Calculated properties

tetragonal In4CuAu in #123, +0.5% biaxial strain in the (110) plane by DFT-PBEsol (remark: without LO-TO splitting) → top optical phonon 165 cm⁻¹
orthorhombic In3CuLa4 in #25, +0.5% uniaxial strain along [010] by DFT-r2SCAN (remark: without LO-TO splitting) → top optical phonon 163 cm⁻¹
VW in Fd-3m, +0.75% biaxial strain in the (111) plane by DFT-r2SCAN (remark: without LO-TO splitting) → top optical phonon 292 cm⁻¹
LaPdInGa2 in I-4m2, on the lattice of LaPdHgGa2 by DFT-HSE06 (remark: without LO-TO splitting) → top optical phonon 245 cm⁻¹
rhombohedral CuK5SbAs in #160 by DFT-r2SCAN (remark: without LO-TO splitting) → top optical phonon 267 cm⁻¹
Al2BPAs2 in P3m1 by MACE-MPA-0 (machine-learned potential) (remark: without LO-TO splitting) → top optical phonon 515 cm⁻¹
zinc-blende InP in F-43m, +2% biaxial strain in the (110) plane, other dimensions held by GFN1-xTB (tight binding) (remark: without LO-TO splitting) → top optical phonon 313 cm⁻¹ [observed: unstrained InP (zinc blende, F-43m): highest zone-centre phonon 302 cm⁻¹ (confocal micro-Raman)]
tetragonal Cr7Ta in #139 by DFT-r2SCAN (remark: without LO-TO splitting) → top optical phonon 340 cm⁻¹